| compound | symmetry | system | method | mean atomic volume [Å3/atom] | measured |
|---|---|---|---|---|---|
| InS | #216 | - | PET-OMAD-S (machine-learned potential) | 30.3 | InS (Pnnm): volume = 23.29 Å³/atom (diffraction) |
| ordered InSe0.75S0.25 | #8 | under biaxial strain of -3% in the (100) plane | PET-MAD-S 1.6+D3(BJ) (machine-learned potential) | 27.3 | - |
| ordered TiTa1.5Nb1.5C2 | #156 | -0.5% [0001] uniaxial strain | PBEsol | 13.4 | - |
| Ta2O5 | #65 | - | PBE | 14.1 | Ta2O5 (Pmmm): volume = 12.73 Å³/atom (diffraction) |
| Zr2Cu | I4/mcm | - | PBEsol | 18.3 | Zr2Cu (I4/mmm): volume = 19.33 Å³/atom (diffraction) |
| CsPbBr2I | #123 | under biaxial strain of +1.6% in the (100) plane | PBE+D3 | 46.4 | - |
| cubic InN | - | - | PBE | 16.1 | InN (P63mc): volume = 15.39 Å³/atom (diffraction) |
| Ba2AuSbTe4 | #47 | - | PBEsol | 35.0 | - |